Sr3Sc4O9 (R3) | SevenNet-0+D3(BJ) (machine-learned potential) (remark: without LO-TO splitting) | top optical phonon 708 cm⁻¹
RuNiPd4 (Amm2) | PET-OMat-S (machine-learned potential) (remark: without LO-TO splitting) | top optical phonon 222 cm⁻¹
MgZnGa (P6_3/mmc) | HSEsol (remark: without LO-TO splitting) | top optical phonon 274 cm⁻¹
K3NbO8 (I-42m) | DFT (r2SCAN) (remark: without LO-TO splitting) | top optical phonon 912 cm⁻¹ [experiment: highest zone-centre phonon = 840 cm⁻¹ (powder, room-temperature Raman)]
La3ScPt4 (P4/mmm) | DFT (r2SCAN) (remark: without LO-TO splitting) | top optical phonon 228 cm⁻¹
Si2GeSn (Pmm2), +4.5% biaxial strain in the (001) plane | DFT (r2SCAN) (remark: without LO-TO splitting) | top optical phonon 405 cm⁻¹
CaCuBi (P6_3mc) | DFT-PBEsol (remark: without LO-TO splitting) | top optical phonon 224 cm⁻¹
Sn4Pb (P-3m1) | DFT-PBEsol (remark: without LO-TO splitting) | top optical phonon 102 cm⁻¹